First-principles data

Compound  Symmetry  System  Functional  Remark  Volume [Å³ per atom]  expt.
CoAuSi2  Pmn21, no. 31  -  SevenNet-l3i5 (machine-learned potential)  -  14.8  -
Fe4Co5Ni  P4/mmm, no. 123  -1.5% [100] uniaxial strain  EAM (force field)  -  11.3  -
layered LiTiO2  -  -  rev-vdW-DF2  -  9.1  -
silver copper sulfide (AgCuS)  Cmcm, no. 63  under biaxial strain of +3% in the (001) plane  GGA-PBEsol  doubtful: it relaxed to a cell whose proportions differ from the given one's by over 8%  17.1  unstrained AgCuS (Cmcm): volume 18.00 Å³/atom (diffraction)
Ti2SnO6  C222, no. 21  -  PBE+U  -  21.7  -
dyscrasite (Ag3Sb)  Pmm2, no. 25  -  DFT-LDA  -  18.2  volume 18.93 Å³/atom (diffraction)
B1 yttrium nitride  -  under biaxial strain of +1.6% in the (001) plane  SCAN  -  15.0  unstrained YN (Fm-3m): volume 14.65 Å³/atom (diffraction)
cubic perovskite potassium manganese fluoride  -  FM state  r²SCAN  -  14.6  KMnF3 (Pm-3m): volume 14.68 Å³/atom (240 K, diffraction)
TaNbO5  Pmm2, no. 25  -  PET-OMat-S (machine-learned potential)  -  14.4  -
LaScAl2O6  Imm2, no. 44  -  PET-OMat-S+D3(BJ) (machine-learned potential)  -  10.3  -
Cd2HgS2Se  Imm2  -  PET-OMAD-S (machine-learned potential)  -  26.0  -
NbMo3N4  P2/m, no. 10  -  r²SCAN  -  10.2  -